With PET-OMat-S (machine-learned potential), we obtain for Al₃PAs₂ (No. 21) a bulk modulus of 72 GPa. With EAM (force field), we obtain for eta2-AlCu (C2/m) (+1.6% uniaxial strain along [100]) an energy relative to the unstrained cell of 2.116 meV/atom and a uniaxial stress, positive in tension of 3.174 GPa. Calculations on In₂NAs (No. 156) (+0.75% biaxial strain in the (0001) plane) with DFT (PBE) yield a density of states within about 0.4 eV of the Fermi level of 0.148 states/eV per atom, an energy relative to the unstrained cell of 0.715 meV/atom and a mean in-plane stress, positive in tension of 0.822 GPa. Calculations on ZnSnPAs (No. 25) (+1% uniaxial strain along [010]) with DFT (PBE) yield an energy relative to the unstrained cell of 0.677 meV/atom and a uniaxial stress, positive in tension of 0.914 GPa. With DFT (PBE), we obtain for ZrSi₂O₆ (No. 21) (-2% uniaxial strain along [100]) a longest distance from O to its first shell of neighbours of 1.632 Å and a mean transverse strain of 0.690 %. With DFT (PBEsol), we obtain for TaWCo6 (P4/mmm) (-3.6% uniaxial strain along [110], other dimensions held) (remark: doubtful) a net magnetic moment of 0.0 μB/atom. Calculations on MnS (I-4m2) (-1% biaxial strain in the (001) plane) with r2SCAN+rVV10 yield a largest spin moment on one atom of 4.235 μB. In the lab, unstrained MnS (α, Fm-3m) shows an ordered moment of 5 μB (for Mn, low temperature, neutron diffraction). Calculations on Pd₄BC (No. 97) with PET-OMat-S (machine-learned potential) yield a lowest optical phonon at the zone centre (negative if imaginary) of -191.5 cm⁻¹. With DFT (PBEsol), we obtain for Fe₆CoPdNi₂ (No. 99) (-1.5% uniaxial strain along [100]) a lattice constant c of 16.68 Å, a density of 9.006 g/cm³, a mean distance to the nearest neighbour of 2.461 Å, a shortest distance from Co to its first shell of neighbours of 2.392 Å, a longest distance from Co to its first shell of neighbours of 2.626 Å and a mean transverse strain of 0.605 %. With r2SCAN meta-GGA, we obtain for BaAlBO₃F₂ (No. 190) (-1.5% uniaxial strain along [0001]) an energy relative to the unstrained cell of 0.992 meV/atom and a uniaxial stress, positive in tension of -1.346 GPa. Calculations on CoTi₂ (No. 225) with DFT (PBEsol) yield a volume of 16 Å³/atom. Experimentally, CoTi2 (Fd-3m) has a volume of 12.70 Å³/atom (diffraction). With PET-OMAD-S (machine-learned potential), we obtain for InNbO4 (I41md) (at 15 GPa) a volume of 12 Å³/atom. In experiments on InNbO4 (P2/c) at ambient pressure, the volume is 11.96 Å³/atom (diffraction).